In2(NO2)Cl5 (space group P1) / rev-vdW-DF2 / crystallographic density Dx 3.24 g/cc / decomposition energy (negative if stable) 76 meV atom⁻¹
LuHfN₂ (space group R3̄m) / DFT-r2SCAN / intermediate principal plasma energy normalized to the largest 0.97
Hg3Te2I2 (space group I213) / r²SCAN+rVV10 / average volume per atom 35.6 Å³/atom [lab value: Hg3Te2I2 (C2/c): volume 34.77 Å³/atom (diffraction)]
K2SnO2 (space group P212121) / DFT-r2SCAN / net magnetic moment μ 0.00 μB/atom